DFT results

According to PW91, orthorhombic molybdenum digermanide (MoGe2) (space group Pnma, #62) has a near-Fermi-level density of states (DOS, window half-width ≈ 0.4 eV) of 0.153 states/eV per atom.
According to r²SCAN, orthorhombic intermetallic Fe3CoPt3Ni5 (space group Pmmm, #47) has a near-Fermi-level density of states (DOS, window half-width ≈ 0.4 eV) of 0.560 states/eV per atom, a spin polarization near the Fermi level of -46.69 % and a maximum local spin moment of 3.282 μB.
At the GGA-PBEsol level, hexagonal hafnium iron germanide HfFe6Ge6 (space group P6/mmm, #191) ((0001)-layered antiferromagnetic order) shows a near-Fermi-level density of states (DOS, window half-width ≈ 0.4 eV) of 0.847 states/eV per atom, a maximum local spin moment of 1.506 μB and an E − EFM (reference started ferromagnetic) of -24.70 meV per Fe atom. When HfFe6Ge6 (P6/mmm) is measured, the ordered moment is 1.9 μB (for Fe, at a low temperature, by neutron diffraction, on a powder).
At the WC level, tetragonal intermetallic Mn2FeCoNi12 (space group I4/mmm, #139) shows a near-Fermi-level density of states (DOS, window half-width ≈ 0.4 eV) of 1.051 states/eV per atom, a spin polarization near the Fermi level of -33.16 % and a maximum local spin moment of 3.165 μB.
At the r2SCAN+D3(BJ) level, covellite CuS (space group P63/mmc) (+1.2% uniaxial strain along [0001]) shows a near-Fermi-level density of states (DOS, window half-width ≈ 0.4 eV) of 0.286 states/eV per atom, an energy difference ΔE with respect to the unstrained lattice of 1.183 meV atom⁻¹ and a σ_uniaxial (tensile > 0) of 2.096 GPa.
At the r²SCAN level, hexagonal zirconium nickel silicide ZrNi6Si6 (space group P6/mmm, #191) (ε = +1.5% along [0001], all other strain components zero) shows a near-Fermi-level density of states (DOS, window half-width ≈ 0.4 eV) of 0.556 states/eV per atom, an energy difference ΔE with respect to the unstrained lattice of 3.825 meV atom⁻¹ and a σ_uniaxial (tensile > 0) of 6.689 GPa.
At the r²SCAN level, orthorhombic titanium vanadium tungsten silicide Ti2VWSi8 (space group C222, #21) shows a near-Fermi-level density of states (DOS, window half-width ≈ 0.4 eV) of 0.325 states/eV per atom.
At the GGA-PBEsol level, rhombohedral copper indium aluminum oxide Cu3InAlO6 (space group R3m, #160) shows a near-Fermi-level density of states (DOS, window half-width ≈ 0.4 eV) of 0.628 states/eV per atom, a spin polarization near the Fermi level of -39.84 % and a maximum local spin moment of 0.553 μB.
At the GGA-PBEsol level, Na5InGe2 (space group P21/m) (-0.8% uniaxial strain along [100]) (remark: doubtful: the average over energy may be far from the value at the Fermi level itself, and can even change the other way) shows a near-Fermi-level density of states (DOS, window half-width ≈ 0.4 eV) of 0.174 states/eV per atom.
At the LDA level, trigonal TiPd6Ge3Si3 (space group P3m1, #156) (remark: not the ground state) shows a near-Fermi-level density of states (DOS, window half-width ≈ 0.4 eV) of 0.552 states/eV per atom, a spin polarization near the Fermi level of 8.03 % and a maximum local spin moment of 0.666 μB.
According to GGA-PBEsol, rhombohedral intermetallic LaNi3 (space group R-3m, #166) (under biaxial strain of -1% in the (0001) plane) (remark: doubtful) has a near-Fermi-level density of states (DOS, window half-width ≈ 0.4 eV) of 0.811 states/eV per atom.
At the LDA level, monoclinic ordered PdTe0.5Se1.5 (space group P2_1, #4) shows a near-Fermi-level density of states (DOS, window half-width ≈ 0.4 eV) of 0.563 states/eV per atom.
At the GGA-PBE level, tetragonal intermetallic Fe8Co7Ni (space group P4/mmm, #123) (external pressure of 6 GPa) (remark: doubtful) shows a near-Fermi-level density of states (DOS, window half-width ≈ 0.4 eV) of 0.820 states/eV per atom and a spin polarization near the Fermi level of -59.72 %.
According to LDA, trigonal vanadium(IV) selenide (VSe2) (space group P-3m1, #164) (under biaxial strain of +0.75% in the (0001) plane) has a near-Fermi-level density of states (DOS, window half-width ≈ 0.4 eV) of 0.673 states/eV per atom and a maximum local spin moment of 0.297 μB.
At the GGA-PBE level, VHf2TaO8 (space group P2/m) (remark: doubtful) shows a near-Fermi-level density of states (DOS, window half-width ≈ 0.4 eV) of 0.340 states/eV per atom and a spin polarization near the Fermi level of 80.42 %.
At the WC level, CoZn (space group P6/mmm) (no spin) (remark: doubtful) shows a near-Fermi-level density of states (DOS, window half-width ≈ 0.4 eV) of 1.427 states/eV per atom.